formula, symmetry, case, method, remark, computed band-gap energy [eV], measured
GaAl₂PSb₂, "Imm2, orthorhombic", "(100) facet, 6.3 Å thin film", N12-SX, -, 0.68, -
Mg3Y3RhPd2, P-62m, -, DFT-HSE06, -, 0.00, -
KIrS₂, "P-3m1, trigonal", -, DFT-HSE06, -, 2.39, -
CdZn₂Se₂Te, "P3m1, trigonal", "(11-20) facet, 8.4 Å thin film", SCAN+rVV10, -, 1.91, -
Sc₂MnRh₃, "Cmmm, orthorhombic", "(100) facet, 4.4 Å thin film", HSEsol, -, 0.00, -
Ga₂AlB₂As₅, "Cm, monoclinic", "(010) facet, 3.7 Å thin film", HISS, -, 2.31, -
Mn₃Co₅Ni₂, "P4/mmm, tetragonal", -, DFT-HSE06, not the ground state, 0.00, -
LaY₅As₃P₃, "Cm, monoclinic", -, DFT-HSE06, -, 0.00, -
SrMg3Hf2Zr2Sb8, C2/m, -, DFT-HSE06, -, 0.00, -
PrCoGe, P4/nmm, -, DFT-HSE06, -, 0.00, -
PdNiSn2, P-3m1, "(10-10) surface, 10.4 Å film", DFT-r2SCAN, -, 0.00, -
ordered GaP₀.₄As₀.₆, "Imm2, orthorhombic", -, DFT-HSE06, -, 1.85, "GaP0.4As0.6 (alloy, F-43m): band gap = 1.91 eV (300 K)"
Ir₄CuAl₅, "P4/mmm, tetragonal", -, DFT-PBEsol, -, 0.00, -
Rh₆CoPt₂, -, "slab model of the (100) surface, ~11 Å thick, indexed on the ordered crystal's axes", DFT-r2SCAN, -, 0.00, -
MnSe₂O₅, "C2/c, monoclinic", "(001) facet, 10.2 Å thin film", HISS, -, 4.54, -
HfTiPd, "Pnma, orthorhombic", -, vdW-DF-cx, -, 0.00, -